Computed values

According to r2SCAN, NaGaZrO₄ [Pmc2₁] has an E_form of -2.69 eV per atom.

According to r2SCAN, Sc₃TiO₆ [R3̄] has an E_form of -3.66 eV per atom.

At the r²SCAN+U+rVV10 level, Li₇W₅O₁₆ [P1] shows an E_form of -2.23 eV per atom.

At the r2SCAN level, Tl₂BaTe₂ [R3̄m] shows an E_form of -1.06 eV per atom.

At the r2SCAN level, Ni2TiIn [Fm-3m] shows an E_form of -0.37 eV per atom. In experiments on it, the formation enthalpy is -114 kJ/mol (by high-temperature direct reaction calorimetry).

At the rev-vdW-DF2 level, LaSnBi [Cmcm] shows an E_form of -0.77 eV per atom.

At the r2SCAN level, Sc₄SiS₂ [Cmmm] shows an E_form of -1.40 eV per atom.

At the r²SCAN+rVV10 level, Bi₄SeS₂ [R3̄m] shows an E_form of -0.28 eV per atom.

According to r2SCAN, Tl2LaBr5 [Pnma] has an E_form of -1.67 eV per atom.

According to r2SCAN, Ca₃Ga₃TaSi₂O₁₄ [P321] has an E_form of -2.91 eV per atom.

According to r2SCAN, HfWO₄ [C2/m] has an E_form of -2.81 eV per atom.

At the r2SCAN level, Sc₂RhSn₆ [Cmmm] shows an E_form of -0.43 eV per atom.

At the HSE06 level, NaTe [Pbcn] shows an E_form of -0.81 eV per atom. When NaTe (phase not stated) is measured, the formation enthalpy is -41.4 kcal/mol (298 K).

According to r2SCAN, CrB₄ [Pnnm] has an E_form of -0.27 eV per atom.

At the r2SCAN level, Ca6Mg7H26 [C2/m] shows an E_form of -0.43 eV per atom.

At the r2SCAN level, Cs₃OBr [Pm3̄m] shows an E_form of -1.45 eV per atom.